Ca3Cr2Si3O12 (Ia-3d): calculated and measured properties

Shear modulus. Calculations give 86.9 GPa with rVV10, 88.5 GPa with rev-vdW-DF2, 95.8 GPa with DFT (r2SCAN), 88.5 GPa with DFT (PBEsol), 93.8 GPa with DFT (LDA), 96.4 GPa with PBE0, 80.4 GPa with RPBE, 84.8 GPa with DFT (PBE), 88.7 GPa with optB86b-vdW, 96.1 GPa with hybrid DFT (HSE06), 96.8 GPa with r2SCAN+rVV10, 84.8 GPa with vdW-DF2, 83.8 GPa with BLYP and 94 GPa with B3LYP. In the lab it is 92 GPa (uvarovite garnet).

Bulk modulus. Calculations give 140 GPa with vdW-DF2, 160 GPa with hybrid DFT (HSE06), 160 GPa with PBE0, 166 GPa with r2SCANh, 161 GPa with r2SCAN+U, 156 GPa with DFT (PBEsol), 171 GPa with DFT (LDA), 153 GPa with rev-vdW-DF2, 162 GPa with DFT (r2SCAN), 143 GPa with DFT (PBE), 139 GPa with BEEF-vdW, 137 GPa with BLYP, 153 GPa with B3LYP and 151 GPa with PBE+D3. Measurements give 162 GPa (uvarovite, powder, isothermal, static compression).

Lattice constant a. Calculations give 11.84 Å with DFT (LDA), 12.11 Å with DFT (PBE), 12 Å with hybrid DFT (HSE06), 12.01 Å with vdW-DF3-opt2, 11.99 Å with vdW-DF-cx, 11.98 Å with r2SCANh, 11.97 Å with DFT (PBEsol), 12.03 Å with revPBE+D3, 12.04 Å with revTPSS, 12.24 Å with vdW-DF2, 12 Å with MS2, 12.13 Å with PBE+U, 12 Å with PBE0 and 12 Å with DFT (r2SCAN). Experiment gives 11.999 Å (garnet, 299 K, X-ray diffraction).

Volume. Calculations give 10.8 Å³/atom with PBE0, 11.37 Å³/atom with revPBE, 11.47 Å³/atom with vdW-DF2, 11.1 Å³/atom with rVV10, 10.86 Å³/atom with PBE+D3, 10.72 Å³/atom with DFT (PBEsol), 10.36 Å³/atom with DFT (LDA), 11.2 Å³/atom with BEEF-vdW, 10.82 Å³/atom with vdW-DF3-opt2, 10.79 Å³/atom with AM05, 10.81 Å³/atom with DFT (r2SCAN), 11.1 Å³/atom with DFT (PBE), 10.73 Å³/atom with r2SCAN+D4 and 10.8 Å³/atom with hybrid DFT (HSE06). Experiment gives 10.79 Å³/atom (diffraction).

Formation energy. Calculations give -2.966 eV/atom with vdW-DF3-opt2, -2.834 eV/atom with DFT (PBEsol), -3.119 eV/atom with LAK, -3.14 eV/atom with r2SCAN+D3, -3.058 eV/atom with HSE06+D3, -2.972 eV/atom with PBE0, -3.046 eV/atom with vdW-DF2, -3.098 eV/atom with DFT (LDA), -2.958 eV/atom with hybrid DFT (HSE06), -3.139 eV/atom with SCAN, -3.188 eV/atom with r2SCAN0, -3.093 eV/atom with DFT (r2SCAN), -2.591 eV/atom with revPBE and -3.029 eV/atom with optB88-vdW. Experiment gives -6034.6 kJ/mol, or -3.1272 eV/atom (formation enthalpy, uvarovite, 298 K).

C11. Calculations give 291 GPa with revTPSS, 298 GPa with B3LYP, 270 GPa with BEEF-vdW, 274 GPa with DFT (PBE), 294 GPa with DFT (PBEsol), 258 GPa with revPBE, 309 GPa with hybrid DFT (HSE06), 289 GPa with PBE+D3, 314 GPa with LAK, 310 GPa with PBE0, 286 GPa with revPBE+D3, 319 GPa with DFT (LDA), 311 GPa with DFT (r2SCAN) and 293 GPa with optB86b-vdW. In the lab it is 304 GPa (uvarovite, garnet, single crystal, 298 K).